We ran r2SCAN+U on CrCuF6 [No. 14] and found that its net magnetization is 0.12 μB/atom. We ran DFT-r2SCAN on MgMn2Rh3O8 [R-3m] and found that its volume per atom is 11.1 Å³/atom. We ran DD-r2SCANH with spin-orbit coupling on Sr2BaCl6 [No. 71] and found that its theoretical energy gap is 8.47 eV. Experiment gives SnCdLi2S4 (Pmn21) a volume of 22.48 Å³/atom (296 K, diffraction). We ran DFT-r2SCAN on SnCdLi2S4 [No. 7] and found that its volume per atom is 22.9 Å³/atom. When PaNiSi [I41md] is calculated with DFT-r2SCAN, the elastic shear modulus is 52 GPa and the Young's modulus is 140 GPa. When Fe4BP [No. 97] is calculated with DFT-r2SCAN, the ΔHf is -0.16 eV atom⁻¹. When InCu3Lu2 [No. 194] is calculated with DFT-r2SCAN, the net magnetization is 0.00 μB/atom. When ZnCs2Si2P4 [No. 21] is calculated with r2SCAN+rVV10, the volume per atom is 24.1 Å³/atom. We ran DFT-r2SCAN on Ba3(BO3)2 [R-3c] and found that its net magnetization is 0.00 μB/atom. We ran DFT-r2SCAN on ZnMg2P2 [No. 60] and found that its calculated density is 3.05 g cm⁻³, its E_hull (compound itself excluded from the hull) is 90 meV atom⁻¹ and its energy of cohesion is 2.90 eV atom⁻¹. We ran DFT-r2SCAN on LiNpBi [P4/nmm] and found that its maximum local magnetic moment is 4.23 μB, its magnetic polarization J is 0.73 T and its modulus of the electron spin polarization P(EF) is 75 %. When CuLuSrTe3 [No. 63] is calculated with DFT-r2SCAN, the calculated density is 6.72 g cm⁻³, the E_hull (compound itself excluded from the hull) is -10 meV atom⁻¹ and the energy of cohesion is 4.16 eV atom⁻¹. We ran PET-OMat, harmonic, on a structure that the potential relaxed and DFT didn't on Cs4Pu3O12 [C2/m] and found that its lowest zone-center optical phonon frequency (MLIP, imaginary shown as negative) is 29 1/cm, its ML-potential frequency of the top Gamma-point phonon excluding the LO shift is 770 1/cm, its lowest phonon frequency at cell-doubling wavevectors from a machine-learning potential (negative if imaginary) is -153 1/cm, its wavenumber of the largest imaginary mode from a machine-learned force field (written as negative, 0 if absent) is -153 1/cm and its upper limit of the phonon spectrum predicted by an ML potential is 808 1/cm. When K2Sr2CuO8C2 [No. 64] is calculated with r2SCAN linear response, Monte Carlo, the linear-response Néel temperature TN is 167 K. We ran r2SCAN+rVV10 on Cs5SbS4 [No. 8] and found that its volume per atom is 49.4 Å³/atom. When MoTlCl6 [No. 146] is calculated with r2SCAN+U+rVV10, the theoretical minimum vertical gap between the valence and conduction bands is 2.04 eV. When V3CrO4 [No. 42] is calculated with r2SCAN+rVV10, the ΔHf is -2.11 eV atom⁻¹. When CrBa3O5 [No. 140] is calculated with r2SCAN+U, the ΔHf is -2.80 eV atom⁻¹. We ran r2SCANh on LiScTiO4 [C2] and found that its net magnetization is 0.00 μB/atom. We ran DFT-r2SCAN on NiCaBN [No. 129] and found that its volume per atom is 11.7 Å³/atom. As measured, Cs3Bi (phase not stated) has a density of 5 g/cm³ (X-ray density). We ran DFT-PBE on cesium bismuthide [No. 198] and found that its calculated density is 4.62 g cm⁻³, its E_hull (compound itself excluded from the hull) is 20 meV atom⁻¹ and its energy of cohesion is 1.50 eV atom⁻¹. When InPd2U [No. 225] is calculated with DFT-r2SCAN, the maximum local magnetic moment is 2.33 μB, the magnetic polarization J is 0.00 T, the modulus of the electron spin polarization P(EF) is 0.0 % and the min(E_non-FM) − EFM is -61 meV per magnetic atom. As measured, ZnCl2 (Pna21) has a density of 2.98 g/cm³ (δ, calculated from lattice parameters). As measured, ZnCl2 (phase not stated) has a cohesive energy of 184.8 kcal/mol (298 K). We ran r2SCAN+rVV10 on ZnCl2 [Pna21] and found that its calculated density is 3.12 g cm⁻³, its E_hull (compound itself excluded from the hull) is -736 meV atom⁻¹ and its energy of cohesion is 2.86 eV atom⁻¹. When Cr2O7As [No. 1] is calculated with r2SCAN+U, the relative volume change on filling with lithium is -7.3 %, the V_avg for Li intercalation is 3.58 V, the average Li binding energy at interstitial sites is 3.58 eV atom⁻¹, the inserted Li per f.u. is 1 and the energy of the Li-filled structure relative to competing phases is 93 meV atom⁻¹. When YAlCO [P63mc] is calculated with r2SCAN+D4, the calculated density is 4.50 g cm⁻³ and the E_hull (compound itself excluded from the hull) is 24 meV atom⁻¹. We ran r2SCAN+rVV10 on V2BaSb2 [No. 139] (NSP calculation) and found that its calculated density is 6.48 g cm⁻³, its energy of cohesion is 3.98 eV atom⁻¹ and its N(EF) is 0.82 per eV per atom. When sodium oxalate [No. 2] is calculated with DFT-HSE06, the net magnetization is 0.00 μB/atom. We ran r2SCAN+U on MoMn2Ba3O9 [No. 160] and found that its theoretical minimum vertical gap between the valence and conduction bands is 1.33 eV. We ran DFT-r2SCAN on Tb2FeSi2 [C2/m] and found that its bulk modulus B is 92 GPa. We ran DFT-r2SCAN on ZrCoAl5 [P4/mmm] and found that its ΔHf is -0.49 eV atom⁻¹. We ran r2SCAN+rVV10 on AuRb2Sb [No. 63] and found that its net magnetization is 0.00 μB/atom. When GaPt2I7 [No. 80] is calculated with r2SCAN+D4, the calculated density is 5.75 g cm⁻³ and the E_hull (compound itself excluded from the hull) is 80 meV atom⁻¹.